- Ga₄SiSb₂Te in I-42m: strained cells' levels (r²SCAN, without spin-orbit coupling) deformation potential constant for holes 2.0 eV
- triclinic BiNbO₄: MPB, on r²SCAN with the gap of HSE06 short-wavelength limit of anomalous group-velocity dispersion in a waveguide 627 nm
- Zn₂TaN₃ in Cmc2₁: QSGW with the vertex fundamental gap from vertex-corrected quasiparticle self-consistent GW 4.04 eV, vertex-corrected QSGW direct band gap 4.17 eV; vs experimental value: Zn2TaN3 (alloy, P63mc): band gap 2.4 eV (film, UV-Vis absorption)
- ThMnCo₄ in P-6m2: DFT (r2SCAN) largest atom-resolved magnetic moment 3.22 μ_B, saturation magnetization 1.19 T, FM stabilisation energy against the most favourable competing order 61 meV per magnetic atom
- B1 ScP: DFT (r2SCAN) computed energy gap 0.0 eV; vs experimental value: band gap 1.1 eV (p to d gap)
- LaCdAsO in P4/nmm: AMSET without the carriers' screening of phonons (r²SCAN's bands fitted to HSE06's, with spin-orbit coupling) Fröhlich scattering fraction for holes in the impurity-free crystal at 900 K 96 %, best-to-worst-axis S²σ ratio at 900 K from AMSET, at the hole concentration that maximises the best-axis S²σ 48.4, AMSET best-axis power factor S²σ at optimal hole doping at 900 K 21.7 μW/(cm K²), AMSET-predicted p-type electrical conductivity at a carrier density of 10¹⁹ cm⁻³ and T = 900 K 11 S/cm, hole drift mobility μ computed using AMSET at a carrier density of 10¹⁹ cm⁻³ and 900 K 7 cm2/V·s
- La2WN3 in C2/c, temperature: 300: Boltzmann equation in r²SCAN (remark: without scattering by electrons; metallic, and in good metals electrons carry most of the heat; the lattice part leaves out scattering by electrons, so may be too high) directionally averaged lattice contribution to the thermal conductivity at room temperature (DFT, r2SCAN) 6.07 W/mK, minimum principal component of κph(300 K) from the BTE at the r²SCAN level 5.48 W/mK, r2SCAN Boltzmann-transport lattice thermal conductivity anisotropy (highest/lowest direction) at room temperature 1.19
- C40 VSi2 in P6422: r²SCAN+rVV10 (remark: the magnetic order is undecided) largest atom-resolved magnetic moment 0.17 μ_B, saturation magnetization 0.06 T, magnitude of the spin polarization at the Fermi level 16 %, FM stabilisation energy against the most favourable competing order 1 meV per magnetic atom